crystal  space group  case  experiment  method  remark  result
6H-SiC  P63mc  started as P63mc (form 1)  volume = 10.36 Å³/atom (6-layer polytype, diffraction)  DFT (r2SCAN)  -  volume 10 Å³/atom
TaWO4  Cmmm  -  -  DFT (PBEsol)  -  density 10.45 g/cm³; mean distance to the nearest neighbour 1.992 Å; lattice constant a 7.009 Å; lattice constant b 7.054 Å; lattice constant c 2.756 Å; mean distance from the W site to its 6 nearest neighbours 2.022 Å
Fe6ScSn6  P6/mmm, no. 191  -  -  SevenNet-0 (machine-learned potential)  -  formation energy -0.2 eV/atom
BaCoOS  Cmcm, no. 63  under biaxial strain of +2% in the (100) plane, other dimensions fixed  -  DFT (PBE)  -  mean distance to the nearest neighbour 2.288 Å; shortest distance from Ba to its first shell of neighbours 2.962 Å; longest distance from Ba to its first shell of neighbours 3.330 Å
BaO6SrTi2  P4mm, no. 99  -  -  DFT (PBEsol)  -  mean electron effective mass 0.56 m_e
Al3B5N8  Imm2, no. 44  under an applied pressure of 3 GPa  -  DFT (r2SCAN)  -  mean electron effective mass 0.84 m_e
CdCl2  R-3m  +0.75% uniaxial strain along [1-100]  -  PBE+D3(BJ)  -  lowest optical phonon at the zone centre (negative if imaginary) 126.2 cm⁻¹
BaIrO4Sr  I4mm, no. 107  (001) in-plane biaxial strain of -1.2%  -  DFT (PBEsol)  -  lattice constant a 3.886 Å; lattice constant c 12.97 Å; density 8.159 g/cm³; mean distance to the nearest neighbour 2.146 Å; shortest distance from Ba to its first shell of neighbours 2.524 Å; longest distance from Ba to its first shell of neighbours 2.837 Å
B6Cr2Y  Immm, no. 71  -  -  DFT (PBEsol)  -  formation energy -0.6 eV/atom
S2ScTl  P63/mmc, no. 194  (10-10) in-plane biaxial strain of +2.4%  unstrained S2ScTl (P63/mmc): band gap = 1.51 eV (optical)  hybrid DFT (HSE06)  -  theoretical band gap 1.4 eV
MnV3Zr2  R-3m, no. 166  -  -  DFT (PBEsol)  -  density of states within about 0.2 eV of the Fermi level 1.183 states/eV per atom
CsNa3S2  C2/m, no. 12  -  -  DFT (r2SCAN)  doubtful  hole mass (harmonic mean over directions) 1.589 m_e